First-principles data

formula; symmetry; system; functional; remark; result; measured
C4H5N3O2; P1, #1; [010] axis strained uniaxially by -1%; rVV10; -; average volume per atom 9 Å³ per atom; unstrained C4H5N3O2 (P1): volume 9.69 Å³/atom (105 K, diffraction)
scandium niobium phosphide Sc4NbP5; Immm, #71; -; SevenNet-l3i5 (machine-learned potential); without LO-TO splitting; highest phonon wavenumber at q = 0 (without LO–TO splitting) 327 cm-1; -
tantalum vanadium cobalt germanide TaV3Co4Ge4; P-1, #2; -; HSE12; -; calculated VBM–CBM gap 0.0 eV; -
VSnSe3Te; Cm; -; PBEsol+DMFT; -; "largest persistent d-electron local moment in the paramagnet 1.285 Bohr magnetons; maximum equal-time d-shell moment 2.156 Bohr magnetons; mass enhancement m*/m 2.121"; -
silver tin bismuth telluride AgSnBi2Te4; P2/m, #10; -; DFT (PBEsol); -; density of states N(E) averaged over approximately E_F ± 0.2 eV 0.582 states/eV per atom; -
Mo-Ru-Ni compound MoRu2Ni; P4/mmm, #123; -; SevenNet-l3i5 (machine-learned potential); -; average volume per atom 14 Å³ per atom; -
cobalt nickel boride Co3Ni5B8; Cm, #8; -; PET-OMat-S (machine-learned potential); -; "polycrystalline shear modulus in the Voigt-Reuss-Hill approximation 115.3 GPa; Hill Young's modulus E_H 303.4 GPa; Poisson's ratio (Hill) 0.315; isotropic aggregate V_P 7.655 km s⁻¹; v_t (polycrystal) 3.976 km s⁻¹; Debye temperature derived from elastic moduli 664.6 K"; -
zinc zirconium fluoride ZnZrF6; R-3m, #166; in the CdZrF6 lattice; DFT (PBEsol); -; "polycrystalline shear modulus in the Voigt-Reuss-Hill approximation 15.38 GPa; Hill Young's modulus E_H 40.63 GPa; Poisson's ratio (Hill) 0.320; isotropic aggregate V_P 4.391 km s⁻¹; v_t (polycrystal) 2.257 km s⁻¹"; -